DFT results

LuO(NO3) in I-4, no. 82
functional: r²SCANh
volume: 17.9 Å³ per atom

InS in Pnnm
functional: DFT (r2SCAN)
volume: 24.9 Å³ per atom
lab value: volume = 23.29 Å³/atom (diffraction)

MgGa2Se4 in R-3m, no. 166
functional: r²SCAN+rVV10
volume: 24.0 Å³ per atom

PtBe4Al in P6_3mc, no. 186
functional: DFT (r2SCAN)
volume: 9.9 Å³ per atom